{"formula": "TiPdGe", "sg": "P-62m", "xc": "r2SCAN", "unit-cell edge length a [Å]": 6.594, "c-axis length [Å]": 3.722, "density ρ [g/cm^3]": 8.065, "⟨d_NN⟩ [Å]": 2.563, "minimum nearest-neighbour distance [Å]": 2.477, "measured": "a = 6.603, c = 3.7 Å (293 K, diffraction)"}